| Compound | Space group | System | Method | Remark | Result | observed |
|---|---|---|---|---|---|---|
| HfHgSe2 | P3m1 | - | TASK | - | theoretical bandgap 1.11 eV | - |
| tetragonal ZrTi2W | P4/mmm, tetragonal | - | hybrid DFT (HSE06) | doubtful: it includes the strain energy of another functional's geometry | enthalpy of formation 0.13 eV/atom | - |
| LaV2Si2C | P4/mmm | - | DFT (r2SCAN) | without LO-TO splitting | highest phonon wavenumber at q = 0 (without LO–TO splitting) 592 cm-1 | - |
| rhombohedral lanthanum(III) telluride | R-3c, rhombohedral | - | DFT (PBEsol) | - | cell volume per atom 39.8 Å3/atom | - |
| 1T-TaSe2 | P-3m1 | +0.8% uniaxial strain along [11-20] | BEEF-vdW | - | cell volume per atom 23.8 Å3/atom | unstrained TaSe2 (P63/mmc): volume 21.75 Å³/atom (diffraction) |
| cubic MgPd2Al | Fm-3m, cubic | - | DFT (r2SCAN) | - | cell volume per atom 14.8 Å3/atom | - |
| Cs6Au2I3Br | C2 | - | WC | doubtful | directional harmonic mean hole mass ⟨1/mh*⟩⁻¹ 2.131 mₑ | - |
| triclinic Li2CaMgBr5Cl | P1, triclinic | - | DFT (PBEsol) | - | enthalpy of formation -1.84 eV/atom | - |